DFT results

crystal	symmetry	system	theory	remark	result	measured
tetragonal LaMn2Si2	I4/mmm, #139	-	LDA	-	electronic density of states near the Fermi level (within about 0.2 eV) 0.622 states/eV per atom; spin polarization around the Fermi energy -16.17 %; largest on-site spin moment 2.052 μB	ordered moment = 2.74 μB (for Mn, 4.2 K, neutron powder diffraction)
zincblende FeN	F-43m, #216	(110) surface plane, 10.3 Å film	RPBE	doubtful	electronic density of states near the Fermi level (within about 0.2 eV) 0.728 states/eV per atom	-
RuAsN	Pmn21	-	r²SCAN	doubtful	electronic density of states near the Fermi level (within about 0.2 eV) 0.090 states/eV per atom	-
monoclinic Pt3SSe5	Cm, #8	-	r²SCAN+rVV10	-	electronic density of states near the Fermi level (within about 0.2 eV) 0.162 states/eV per atom	-